[DFT (LDA)] half-Heusler MnPdSb, no spin: volume = 17 Å³/atom [expt.: MnPdSb (F-43m): volume 20.16 Å³/atom (diffraction)]
[DFT (PBEsol)] In2Ga2AlP5 [Cm], -1% biaxial strain in the (010) plane: volume = 22 Å³/atom
[MACE-MPA-0 (machine-learned potential)] Cd2InN [Cmcm]: volume = 20 Å³/atom
[DFT (LDA)] ε-indium monoselenide [P-6m2]: volume = 28 Å³/atom
[PET-MAD-S 1.6 (machine-learned potential)] SZO (SrZrO3) [Imma]: volume = 14 Å³/atom [expt.: SrZrO3 (Pnma): volume 13.79 Å³/atom (diffraction)]
[DFT (PBEsol)] GeSi7 [I-42m]: volume = 20 Å³/atom
[DFT (PBEsol)] MgCd2BeS4 [P3m1]: volume = 22 Å³/atom
[revPBE] beta-iron monoboride [Pnma], spins alternating (010) planes: volume = 8 Å³/atom [expt.: FeB (Pnma): volume 8.23 Å³/atom (300 K, diffraction)]
[DFT (r2SCAN)] HfMoN2 [P-3m1], +2.25% uniaxial strain along [1-100]: volume = 11 Å³/atom
[DFT (PBEsol)] ZnTe [R3m]: volume = 28 Å³/atom [expt.: ZnTe (F-43m): volume 28.08 Å³/atom (diffraction)]
[MEAM (force field)] PdNi2 [Immm], +2% biaxial strain in the (010) plane: volume = 13 Å³/atom
[PET-OMat-S (machine-learned potential)] ScAlPAs [Cc]: volume = 25 Å³/atom
[DFT (PBEsol)] TiMoSi4 [Amm2], -1.6% uniaxial strain along [100]: volume = 14 Å³/atom
[TPSS] NaCl-type yttrium phosphide: volume = 23 Å³/atom [expt.: volume 22.57 Å³/atom (diffraction)]
[PW91] tungsten phosphide (WP) [P-6m2]: volume = 15 Å³/atom [expt.: WP (Pnma): volume 14.39 Å³/atom (diffraction)]
[PW91] zinc-blende HfC [F-43m], +2.4% uniaxial strain along [111]: volume = 16 Å³/atom
[DFT (LDA)] AgCuAl6 [P4/mmm], +1.6% biaxial strain in the (001) plane: volume = 16 Å³/atom
[DFT (PBE)] CaLa3In4 [I4mm]: volume = 31 Å³/atom
[PET-OMAD-S (machine-learned potential)] HfGe [Fm-3m]: volume = 19 Å³/atom
[Tersoff (force field)] Ge7Si [Cmm2], -1% biaxial strain in the (001) plane: volume = 22 Å³/atom
[GFN1-xTB (tight binding)] SnSi4C2Ge3 [Cm]: volume = 18 Å³/atom
[Stillinger-Weber (force field)] CdHgSe2 [Pmn21]: volume = 28 Å³/atom
[GFN1-xTB (tight binding)] Ge9Sn [Imm2]: volume = 25 Å³/atom
[non-SCC DFTB (tight binding)] silica (SiO2) [Pccn], +0.8% biaxial strain in the (100) plane: volume = 13 Å³/atom [expt.: unstrained SiO2 (P3121): volume 12.62 Å³/atom (diffraction)]